Simulation summary

| Formula | Space group | System | Method | Remark | Top optical phonon [cm⁻¹] | expt. |
|---|---|---|---|---|---|---|
| HfN | Fm-3m | on the lattice of TiN | MACE-MPA-0 (machine-learned potential) | without LO-TO splitting | 594 | - |
| CsCl-type LaMg | - | - | LDA | without LO-TO splitting | 208 | - |
| AlB2-type NbB2 | - | biaxially strained by +1.2% in the (0001) plane | PET-OMAD-S (machine-learned potential) | without LO-TO splitting | 732 | - |
| TiSi | #65 | (001)-plane biaxial strain: +3%, cell clamped out of plane | LDA | without LO-TO splitting | 339 | - |
| ScSbSTe2 | - | 2D form | LDA | without LO-TO splitting | 263 | - |
| Ge2SSe | #123 | - | rev-vdW-DF2 | without LO-TO splitting | 124 | - |
| GeC | #156 | - | r2SCAN+D3(BJ) | without LO-TO splitting | 799 | - |
| NaCl-type LaP | - | - | PBE | without LO-TO splitting | 157 | - |
| 3R-MoSSe | R3m | - | r2SCAN+D3(BJ) | without LO-TO splitting | 444 | MoSSe (Janus 2H-type monolayer, P3m1): highest zone-centre phonon 444 cm⁻¹ (monolayer, 10 K, Raman) |
| Y2SSe2 | #187 | biaxially strained by -1% in the (0001) plane | PBEsol | without LO-TO splitting | 398 | - |
| SnSiO4 | #186 | - | MACE-MPA-0 (machine-learned potential) | without LO-TO splitting | 1084 | - |
| SnSi5 | #156 | biaxially strained by +2.4% in the (0001) plane | PBEsol | without LO-TO splitting | 476 | - |